beta-VSr₂O₄ by r²SCAN+U => computed minimum vertical gap between the valence and conduction bands 1.13 eV, computed E_g (with SOC) 1.13 eV; vs measured: VSr2O4 (I4/mmm): band gap 0.2 eV (film, optical conductivity)
GaCsSb₄ (space group Pnma, orthorhombic) by r²SCAN+rVV10 => rigidity modulus 17 GPa, Young's modulus 42 GPa